Formula; Space group; Case; Method; Remark; Result; measured
Tl₃Bi; P6₃/mmc, hexagonal; -; r²SCAN; -; "density ρ 9.870 g/cm3; average nearest-neighbor distance 3.289 Å; unit-cell edge length a 5.608 Å; cell length c 10.16 Å; mean radius of the first coordination shell around the thallium site 3.586 Å"; -
Cd3MnTe4; R3m; spins alternating (10-10) planes; r²SCAN; -; "density ρ 5.449 g/cm3; average nearest-neighbor distance 2.799 Å"; -
Pb₂Si₃O₈; C2/m, monoclinic; -; HSE; -; "density ρ 5.863 g/cm3; average nearest-neighbor distance 1.829 Å; unit-cell edge length a 14.70 Å; unit cell dimension b 5.461 Å; cell length c 4.677 Å; cell angle beta (conventional cell) 109.0 °"; -
V₂Sn₃SSe₉; P3m1, trigonal; -; r²SCAN+rVV10; -; "density ρ 5.592 g/cm3; average nearest-neighbor distance 2.618 Å; unit-cell edge length a 3.691 Å; cell length c 30.22 Å; mean V-site bond distance (CN = 6) 2.558 Å"; -
Al3B5N5Sb3; P3m1; -; r²SCAN+rVV10; -; "density ρ 4.910 g/cm3; average nearest-neighbor distance 1.990 Å; unit-cell edge length a 2.820 Å; cell length c 28.00 Å"; -
Na₄CuCl₅; R3m, rhombohedral; -; HSE; -; "density ρ 2.003 g/cm3; average nearest-neighbor distance 2.575 Å; unit-cell edge length a 4.233 Å; cell length c 53.34 Å; mean Na-site bond distance (CN = 4) 2.659 Å"; -
Au₄MnS₄; I-42m, tetragonal; -; r²SCAN; -; "density ρ 8.421 g/cm3; average nearest-neighbor distance 2.475 Å; unit-cell edge length a 5.765 Å; cell length c 11.52 Å; mean S-site bond distance (CN = 5) 2.497 Å"; -
Ta₃Nb₂Fe; Cmmm, orthorhombic; alternating spin-up and spin-down (110) planes; r²SCAN; -; "density ρ 12.85 g/cm3; average nearest-neighbor distance 2.758 Å"; -
BaCaTaNbO₆; F-43m, cubic; uniaxial [001] strain of +1%; r²SCAN; -; "density ρ 6.802 g/cm3; average nearest-neighbor distance 2.183 Å; distance from calcium to the closest atom in its first coordination shell 2.858 Å; maximum distance from Ca to its first-shell neighbors 2.875 Å; average lateral strain -0.215 %"; -
CsDyS₂; R-3m, rhombohedral; -; GGA-PBEsol; -; "density ρ 5.346 g/cm3; average nearest-neighbor distance 2.913 Å; unit-cell edge length a 4.035 Å; cell length c 23.75 Å; mean Dy-site bond distance (CN = 6) 2.742 Å"; a = 4.058, c = 24.008 Å
Hf₅As₄; I4/m, tetragonal; -; r²SCAN; -; "density ρ 9.817 g/cm3; average nearest-neighbor distance 2.676 Å; unit-cell edge length a 10.48 Å; cell length c 3.675 Å; mean As-site bond distance (CN = 6) 2.734 Å"; -
N2Se3O; Cc; -; r²SCAN+D3(BJ); -; "density ρ 3.991 g/cm3; average nearest-neighbor distance 1.725 Å; unit-cell edge length a 8.058 Å; unit cell dimension b 9.471 Å; cell length c 6.982 Å; cell angle beta (conventional cell) 118.7 °"; -
tetradymite-type Bi2SeTe2; R-3m; -; r²SCAN+rVV10; -; "density ρ 7.579 g/cm3; average nearest-neighbor distance 3.053 Å; unit-cell edge length a 4.304 Å; cell length c 30.82 Å; mean Bi-site bond distance (CN = 6) 3.069 Å"; density 8.08 g/cm³ (kawazulite, calculated from X-ray cell), a = 4.298 Å (tetradymite type)
PtTaS₂Se₂; C2/m, monoclinic; -; r²SCAN+D3(BJ); -; "density ρ 7.846 g/cm3; average nearest-neighbor distance 2.466 Å; unit-cell edge length a 13.02 Å; unit cell dimension b 3.562 Å; cell length c 6.141 Å; cell angle beta (conventional cell) 117.2 °"; -
ordered Mg₀.₅Zn₀.₅O; Pna2₁, orthorhombic; -; r²SCAN; -; "density ρ 4.274 g/cm3; average nearest-neighbor distance 1.964 Å; unit-cell edge length a 5.645 Å; unit cell dimension b 6.492 Å; cell length c 5.161 Å"; -
Ni₃GeSe₄; Pc, monoclinic; -; r²SCAN; -; "density ρ 5.951 g/cm3; average nearest-neighbor distance 2.307 Å; unit-cell edge length a 6.633 Å; unit cell dimension b 7.665 Å; cell length c 6.574 Å; cell angle beta (conventional cell) 109.5 °"; -
V6CrGe; P-3; -; r²SCAN; -; "density ρ 6.837 g/cm3; average nearest-neighbor distance 2.404 Å; unit-cell edge length a 6.656 Å; cell length c 8.171 Å"; -
5H-BaCrO₃; -; -; r²SCAN; not the ground state; "density ρ 6.273 g/cm3; average nearest-neighbor distance 2.089 Å; unit-cell edge length a 5.621 Å; cell length c 11.48 Å; mean Cr-site bond distance (CN = 6) 1.936 Å"; -
Co₃Zn₂Al; I4/mmm, tetragonal; -; GGA-PBEsol; -; "density ρ 8.205 g/cm3; average nearest-neighbor distance 2.441 Å; unit-cell edge length a 3.994 Å; cell length c 16.98 Å; mean Zn-site bond distance (CN = 8) 2.449 Å"; -
SrHfSe₃; I4/mcm, tetragonal; -; HSE; -; "density ρ 6.279 g/cm3; average nearest-neighbor distance 2.735 Å; unit-cell edge length a 7.094 Å; cell length c 10.57 Å; mean Se-site bond distance (CN = 2) 2.627 Å"; -
MnCu₂; Pnma, orthorhombic; -; GGA-PBEsol; -; "density ρ 8.557 g/cm3; average nearest-neighbor distance 2.489 Å; unit-cell edge length a 5.132 Å; unit cell dimension b 3.556 Å; cell length c 7.742 Å; mean Cu-site bond distance (CN = 12) 2.557 Å"; -
UGeO₄; I4₁/amd, tetragonal; -; GGA-PBEsol; -; "density ρ 7.707 g/cm3; average nearest-neighbor distance 1.849 Å; unit-cell edge length a 7.036 Å; cell length c 6.522 Å; mean Ge-site bond distance (CN = 4) 1.767 Å"; -
HgPbSSe; P2/m, monoclinic; -; GGA-PBEsol; doubtful: the cell's symmetry or starting geometry may have kept it from a lower structure; "density ρ 6.398 g/cm3; average nearest-neighbor distance 2.523 Å"; -
Sn₂CdO₃; Pmn2₁, orthorhombic; -; r²SCAN+D3(BJ); -; "density ρ 5.747 g/cm3; average nearest-neighbor distance 2.065 Å; unit-cell edge length a 3.447 Å; unit cell dimension b 4.579 Å; cell length c 14.57 Å; mean Cd-site bond distance (CN = 3) 2.152 Å"; -
Zr₈In₄Cd₃Ga; I4/mmm, tetragonal; -; r²SCAN; -; "density ρ 7.774 g/cm3; average nearest-neighbor distance 3.071 Å; unit-cell edge length a 6.282 Å; cell length c 17.28 Å; mean Cd-site bond distance (CN = 12) 3.095 Å"; -
CoPtAl₂; P1, triclinic; -; GGA-PBEsol; -; "density ρ 9.687 g/cm3; average nearest-neighbor distance 2.437 Å; unit-cell edge length a 6.656 Å; unit cell dimension b 6.667 Å; cell length c 6.696 Å"; -
LaZrNO2; I212121; -; r²SCAN; -; "density ρ 6.471 g/cm3; average nearest-neighbor distance 2.188 Å; unit-cell edge length a 5.882 Å; unit cell dimension b 5.892 Å; cell length c 8.180 Å; shortest Zr–X distance (X any atom) 2.085 Å"; -
GeTa4C4Sn; I-4; -; r²SCAN; -; "density ρ 9.920 g/cm3; average nearest-neighbor distance 2.127 Å; unit-cell edge length a 7.941 Å; cell length c 5.114 Å; mean Ta-site bond distance (CN = 3) 2.085 Å"; -
Au5Ga3; P4/mmm; -; r²SCAN; -; "density ρ 14.29 g/cm3; average nearest-neighbor distance 2.759 Å; unit-cell edge length a 3.522 Å; cell length c 11.19 Å; mean Ga-site bond distance (CN = 10) 2.846 Å"; -
VPt₅Ag₂; I4/mmm, tetragonal; -; r²SCAN; -; "density ρ 16.72 g/cm3; average nearest-neighbor distance 2.718 Å; unit-cell edge length a 3.939 Å; cell length c 15.90 Å; mean Pt-site bond distance (CN = 12) 2.781 Å"; -
V₂Re₂S₃Te₅; P3m1, trigonal; -; rVV10; -; "density ρ 7.240 g/cm3; average nearest-neighbor distance 2.602 Å; unit-cell edge length a 3.488 Å; cell length c 26.31 Å; mean V-site bond distance (CN = 6) 2.639 Å"; -
Zr₃S₂Se₂Te₂; P3m1, trigonal; P3m1-type order, 26% pairs of dissimilar atoms; r²SCAN+D3(BJ); -; "density ρ 5.124 g/cm3; average nearest-neighbor distance 2.717 Å; unit-cell edge length a 3.715 Å; cell length c 40.72 Å"; -